{"compound": "tetragonal TlInSe2", "space_group": "I4/mcm", "method": "PET-OMAD-S (machine-learned potential)", "volume [Å³/atom]": 27.1, "lab value": "volume = 27.77 Å³/atom (diffraction)"}
{"compound": "zinc-blende cadmium selenide", "system": "at p = 3 GPa", "method": "PET-OMat-S (machine-learned potential)", "volume [Å³/atom]": 28.2, "lab value": "CdSe (P63mc) at ambient pressure: volume = 28.05 Å³/atom (diffraction)"}
{"compound": "stishovite (silicon dioxide)", "system": "uniaxial strain ε = +1% along [110]", "method": "BKS (force field)", "volume [Å³/atom]": 7.7, "lab value": "unstrained SiO2 (P42/mnm): volume = 7.75 Å³/atom (diffraction)"}
{"compound": "rock-salt lithium chloride", "method": "LDA", "volume [Å³/atom]": 15.4, "lab value": "volume = 17.00 Å³/atom (diffraction)"}